Simulation summary

BaSc4Si3 (space group P4/mmm)
functional: GGA-PBE
elastic stiffness coefficient c33: 74.90 GPa
elastic stiffness coefficient c44: 39.47 GPa
VRH Poisson's ratio: 0.240
polycrystalline longitudinal sound velocity: 5.589 km s⁻¹
S-wave velocity of the polycrystalline material: 3.268 km s⁻¹
Debye temperature derived from elastic moduli: 374.9 K

alpha-quartz silicon(IV) oxide, +1% biaxial strain in the (0001) plane
functional: non-SCC DFTB (tight binding)
ΔE vs. the undeformed cell: 0.571 meV/atom
average in-plane stress (tensile positive): 0.729 GPa

CsCl-type MnHg (space group Pm-3m)
functional: r²SCAN
remark: not the ground state
volume per atom: 18.5 Å³ per atom
experiment: volume = 18.21 Å³/atom (diffraction)

Mn3Ni3SbP2 (space group P-6)
functional: GGA-PBE
density of states within about 0.2 eV of the Fermi energy: 0.722 states/eV per atom
spin polarization P close to the Fermi level: -37.54 %
largest atomic spin magnetic moment: 2.450 Bohr magnetons

CoCu (space group P63/mmc), +1% biaxial strain in the (0001) plane
functional: MEAM (force field)
ΔE vs. the undeformed cell: 2.106 meV/atom
average in-plane stress (tensile positive): 2.822 GPa

WN (space group P63mc)
functional: SevenNet-l3i5 (machine-learned potential)
Hill-averaged shear modulus G_H: 73.54 GPa
modulus of elasticity (Hill average): 203.6 GPa
elastic stiffness coefficient c11: 379.3 GPa
elastic stiffness coefficient c12: 204.8 GPa
elastic stiffness coefficient c13: 209.5 GPa
elastic stiffness coefficient c33: 733.9 GPa
experiment: WN (phase not stated): Young's modulus = 390 GPa (single crystal)

BaAg2SnS4 (space group I222)
functional: GGA-PBE
longest center-to-vertex distance in the S coordination polyhedron: 2.454 Å

AsTaSe4 (space group Cmmm)
functional: PW91
density of states within about 0.2 eV of the Fermi energy: 0.262 states/eV per atom

SnSi7 (space group P-43m)
functional: LDA
bulk modulus: 88 GPa

Pb3C2Ge (space group P3m1), +1.5% biaxial strain in the (0001) plane, other dimensions held
functional: WC
calculated band gap: 0.00 eV

PtNiSi2 (space group P21), +3% biaxial strain in the (001) plane, other dimensions held
functional: GGA-PBEsol
remark: doubtful
ΔE vs. the undeformed cell: 29.13 meV/atom

NbMn2Al (space group Fm-3m), -0.5% biaxial strain in the (001) plane
functional: GGA-PBE
theoretical density: 7.110 g/cm3
mean nearest-neighbor separation: 2.593 Å
distance from niobium to the closest atom in its first coordination shell: 2.593 Å
longest center-to-vertex distance in the Nb coordination polyhedron: 2.593 Å
strain perpendicular to the (001) plane: 0.490 %

magnesium metagermanate (MgGeO3) (space group R32), +0.8% biaxial strain in the (11-20) plane
functional: r²SCAN
volume per atom: 9.7 Å³ per atom
experiment: unstrained MgGeO3 (C2/c): volume = 10.88 Å³/atom (293 K, diffraction)

Na2TaNbO6 (space group R3), -1.5% biaxial strain in the (0001) plane
functional: GGA-PBE
lowest optical-branch frequency at the BZ center (negative for an imaginary mode): 132.6 cm-1

Mg2Cd3O5 (space group Imm2)
functional: MACE-MPA-0 (machine-learned potential)
volume per atom: 14.9 Å³ per atom

Ba2HfZrO6 (space group Fm-3m), +3% uniaxial strain along [110]
functional: PET-OMAD-S+D3(BJ) (machine-learned potential)
volume per atom: 14.4 Å³ per atom

CdHgSeTe (space group R3m)
functional: PET-MAD-S 1.6 (machine-learned potential)
remark: without LO-TO splitting
highest-frequency Γ mode without LO–TO splitting: 157 cm-1

AuZn3 (space group Pm-3m)
functional: MACE-MPA-0 (machine-learned potential)
formation enthalpy: -0.12 eV per atom
experiment: AuZn3 (Pm-3n): formation enthalpy = -93.8 kJ/mol (298 K)

Cs3RbPt2Cl12 (space group P-4m2), +4.5% shear strain between [001] and [100]
functional: GGA-PBE
remark: doubtful
CBM effective mass: 1.00 m_e

manganese disulphide (MnS2) (space group Pnnm)
functional: RPBE
density of states within about 0.2 eV of the Fermi energy: 0.286 states/eV per atom
largest atomic spin magnetic moment: 1.285 Bohr magnetons
experiment: MnS2 (Pa-3): ordered moment = 5 μB (for Mn, 4.2 K)

Sc2GaAlO6 (space group P-6m2)
functional: HSE03
calculated minimum direct energy gap: 4.879 eV

Y2GeSiO7 (space group C2/m), -2% uniaxial strain along [100]
functional: GGA-PBEsol
longest center-to-vertex distance in the Ge coordination polyhedron: 1.752 Å
avg. transverse strain ε_T: 0.874 %

Sc2Ga2Al3N7 (space group Cm)
functional: GGA-PBEsol
length of lattice vector a: 9.383 Å
unit-cell edge length b: 4.302 Å
unit-cell parameter c: 6.695 Å
theoretical density: 5.075 g/cm3
mean nearest-neighbor separation: 2.030 Å
conventional unit cell angle β: 98.51 degrees

BiVSe4 (space group P3m1)
functional: revPBE
magnetization M: 0.18 Bohr magnetons per atom